r²SCAN predicts that hexagonal SrPdBi (P63/mmc, no. 194) has a volume per atom of 29 Å3/atom.

r²SCAN+rVV10 predicts that triclinic La2AsO4(N3) (P-1, no. 2) has a volume per atom of 17 Å3/atom.

r²SCAN predicts that tetragonal CsBaIF2 (I4mm, no. 107) has a volume per atom of 31 Å3/atom.

r²SCAN gives CaY2Al2 (Pmmn) (no spin) a volume per atom of 29 Å3/atom.

r²SCAN+U predicts that pyrophanite (MnTiO3) (R-3) has a volume per atom of 11 Å3/atom. When it is measured, the volume is 10.89 Å³/atom (diffraction).

r²SCAN gives tetragonal zirconium dihydride a volume per atom of 9 Å3/atom. As measured, it has a volume of 9.25 Å³/atom (diffraction).

r²SCAN predicts that ThZnGa (P-6m2) has a volume per atom of 22 Å3/atom.

r²SCAN gives hexagonal ScTi2O3 (P-62m, no. 189) a volume per atom of 11 Å3/atom.

r²SCAN+rVV10 predicts that monoclinic MgHgP4 (Pc, no. 7) has a volume per atom of 23 Å3/atom.

r²SCAN+rVV10 gives orthorhombic ThBN (Cmcm, no. 63) a volume per atom of 13 Å3/atom.

r²SCAN predicts that alpha-cristobalite aluminum phosphate has a volume per atom of 15 Å3/atom. When AlPO4 (P3121) is measured, the volume is 12.89 Å³/atom (diffraction).

r²SCAN predicts that orthorhombic perovskite sodium tantalate (Pnma, no. 62) has a volume per atom of 12 Å3/atom. Experiment gives NaTaO3 (Pnma) a volume of 12.54 Å³/atom (diffraction).

r²SCAN+rVV10 predicts that tetragonal Th2O2Te (I4/mmm, no. 139) has a volume per atom of 21 Å3/atom.

r²SCAN+rVV10 gives NaCaF3 (R3c) a volume per atom of 14 Å3/atom.

r²SCAN gives trigonal LiYTe2 (P-3m1, no. 164) a volume per atom of 29 Å3/atom.

optB86b-vdW gives monoclinic tellurium monoiodide (Cm, no. 8) a volume per atom of 37 Å3/atom. Experiment gives TeI (P-1) a volume of 38.50 Å³/atom (diffraction).

r²SCAN+rVV10 predicts that trigonal Pb2(BO3)(NO3) (P3, no. 143) has a volume per atom of 15 Å3/atom.

r²SCAN+rVV10 predicts that trigonal Mg9Se8I2 (P-3m1, no. 164) has a volume per atom of 22 Å3/atom.

GGA-PBEsol predicts that triclinic LiZrP8 (P-1, no. 2) has a volume per atom of 19 Å3/atom.

r²SCAN+rVV10 predicts that WMoO6 (Pc) has a volume per atom of 13 Å3/atom.

r²SCAN gives orthorhombic Th2ZnSi3 (Imm2, no. 44) a volume per atom of 21 Å3/atom.

r²SCAN predicts that AlB2-type CaGa2 (P6/mmm, no. 191) has a volume per atom of 23 Å3/atom.

vdW-DF3-opt2 predicts that monoclinic SrSnS2 (Pm, no. 6) has a volume per atom of 26 Å3/atom.

optB86b-vdW predicts that monoclinic Tl5BiO4 (P2/m, no. 10) has a volume per atom of 21 Å3/atom.

rev-vdW-DF2 predicts that trigonal InGa3SeS3 (P3m1, no. 156) has a volume per atom of 24 Å3/atom.

r²SCAN+rVV10 predicts that orthorhombic Cs2CuPdI5 (Pmm2, no. 25) has a volume per atom of 38 Å3/atom.

r²SCAN+rVV10 gives monoclinic WTeO5 (P21, no. 4) (spin polarization neglected) a volume per atom of 15 Å3/atom.

r²SCAN+D4 predicts that CuC4N3 (Ima2) has a volume per atom of 14 Å3/atom.

r²SCAN+rVV10 gives CsPd2Bi2 (C2/m) a volume per atom of 31 Å3/atom.

r²SCAN+rVV10 gives monoclinic CsK2As7P4 (P21/c, no. 14) a volume per atom of 30 Å3/atom.

r²SCAN gives SnPO3F (R3) a volume per atom of 18 Å3/atom. In experiments on SnPO3F (P21/c), the volume is 14.88 Å³/atom (diffraction).

r²SCAN gives rhombohedral Rb2ScInO4 (R-3m, no. 166) a volume per atom of 15 Å3/atom.